Calculated properties

cubic perovskite ZrCaO₃
functional: rigid-ion Morse (force field)
volume: 14.0 A^3/atom
experimental value: volume = 12.99 Å³/atom (diffraction)

BiVO4 (Cmmm)
functional: DFT-PBE
volume: 13.1 A^3/atom
experimental value: BiVO4 (Pbcn): volume = 13.44 Å³/atom (diffraction)

Hf3SiO8 (P-43m)
functional: revPBE
volume: 10.8 A^3/atom

Al₆Ni (R3̄m), under biaxial strain of -2.4% in the (0001) plane
functional: DFT-PBEsol
volume: 14.6 A^3/atom

In₂CO (R3̄m), -2.4% uniaxial strain parallel to [0001]
functional: SevenNet-l3i5 (machine-learned potential)
volume: 13.8 A^3/atom

cubic perovskite NbSrO₃ (Pm3̄m)
functional: DFT-PBE
volume: 13.4 A^3/atom
experimental value: NbSrO3 (Pnma): volume = 13.07 Å³/atom (diffraction)

Al7As4Sb3 (R3m), -3% biaxial strain in the (0001) plane
functional: MACE-MPA-0+D3(BJ) (machine-learned potential)
volume: 24.2 A^3/atom

TaSi₃C₄ (P3m1), +1.5% uniaxial strain parallel to [112̄0]
functional: DFT (r2SCAN)
volume: 11.4 A^3/atom